Calculated properties

YVOSe₂ (C2/m, monoclinic) by r²SCAN -> frequency of the lowest Γ-point optical mode (negative values denote imaginary frequencies) 75.25 cm-1
AgAu₂Al (Cm, monoclinic), constrained to the MgAu₂Al lattice by HSE06 -> N(E) within ~0.2 eV of E_F 0.259 states/eV per atom, mean Fermi speed 11.20 10⁵ m/s
MnNiPdO₆ (P312, trigonal) by HSE06 -> calculated band-gap energy 2.38 eV
zinc telluride (F4̄3m, cubic) by LDA -> average volume per atom 27.1 Å3/atom [measured: volume 28.22 Å³/atom (diffraction)]
Nb5Mo (P4/mmm) by r²SCAN -> frequency of the lowest Γ-point optical mode (negative values denote imaginary frequencies) 49.10 cm-1
Ti₄N₃ (Cmmm, orthorhombic), -1.5% strain applied along the [010] axis by HSE06 -> average volume per atom 10.5 Å3/atom
GeSi₁₃ (R3m, rhombohedral) by PET-OMat-S (machine-learned potential) -> frequency of the lowest Γ-point optical mode (negative values denote imaginary frequencies) 58.28 cm-1, average κ_L at 300 K 66.88 W/(m K), phonon thermal conductivity perpendicular to the c-axis at 300 K 78.74 W/(m K), phonon thermal conductivity along the c-axis at 300 K 43.18 W/(m K), directionally averaged lattice thermal conductivity at 300 K without isotope scattering 72.74 W/(m K)
Sr2MgBi2 (Cmc21) by PET-OMat-S (machine-learned potential) -> average volume per atom 36.6 Å3/atom
HfZnGa₂ (C2/m, monoclinic) by PBEsol -> average volume per atom 15.9 Å3/atom
Cu₃Al (P6₃/mmc, hexagonal) by r²SCAN -> average volume per atom 12.1 Å3/atom
cesium pentafluoroaluminate (P4/mmm, tetragonal) by PBEsol+D3(BJ) -> θ_D from elastic constants 272.8 K
VTaC2 (R-3m) by PBEsol+DMFT -> maximum dynamically screened moment of a d shell in the paramagnetic state 0.174 μ_B, largest instantaneous d-shell moment m_inst 1.764 μ_B, quasiparticle mass enhancement 1.184
TiNi₂Al₃ (P3̄m1, trigonal) by PBEsol -> ρλ product along [001] 8.878 10⁻¹⁶ Ω m²
MgAs2 (I4122) by r²SCAN -> average κ_L at 300 K 7.155 W/(m K), phonon thermal conductivity perpendicular to the c-axis at 300 K 6.144 W/(m K), phonon thermal conductivity along the c-axis at 300 K 9.176 W/(m K), directionally averaged lattice thermal conductivity at 300 K without isotope scattering 7.220 W/(m K)
MgRhCuSn (F-43m) by BEEF-vdW -> frequency of the lowest Γ-point optical mode (negative values denote imaginary frequencies) 99.81 cm-1
HfTa2WO10 (P4mm) by r²SCAN -> calculated direct gap E_g,dir 2.130 eV